crystal  symmetry  case  functional  remark  result  observed
palladium copper selenide (PdCu2Se4)  Imma, No. 74  neutral Se-on-Pd antisite, 28-atom host supercell, chemical potentials taken from the elemental phases  DFT (r2SCAN)  -  E_form 1.7 eV  -
Ba3 O1 Si1  Imma, No. 74  neutral vacant O site, cell size N_atoms = 30  r²SCAN+rVV10  doubtful: the moment doesn't fit the electron count, so bands are partly filled on this k-mesh  computed widest DOS gap near the Fermi level E_F 0.216 eV; computed energy gap between occupied and unoccupied states 0.000 eV  undoped Ba3 O1 Si1 (orthorhombic inverse perovskite, Pnma): band gap 0.62 eV (ceramic, 300 K, diffuse reflectance)
CaZn2Bi2  P-3m1  -  hybrid DFT (HSE06)  -  computed E_gap 0.0 eV  -
magnesium manganese phosphide (MgMnP)  P4/nmm, No. 129  (100) face, 3.7 Å thick  DFT (r2SCAN)  -  vacuum work function 4.0 eV  -
Fe2AgS3  Cmce  -  SevenNet-0 (machine-learned potential)  -  enthalpy of formation -0.3 eV atom⁻¹  -
intermetallic FeCo4  -  (0001) slab, ≈8-Å-thick layer, film plane {111} in the underlying cubic frame, outermost Co exchanged for Mn  PBEsol+DMFT  -  largest local d moment surviving at long times in the paramagnet 3.950 μB; maximum short-time (τ = 0) d-shell moment 4.032 μB  -
hexagonal BaFeO3  -  Cd substituting for Fe (site 2 of 2), 1 out of 6  DFT (r2SCAN)  -  ΔE_sub 2.7 eV  -
γ-InSe  R3m  sheet, 2 layers  rev-vdW-DF2  -  electron affinity χ 4.9 eV  InSe (layered, R3m): electron affinity 4.45 eV (few layers)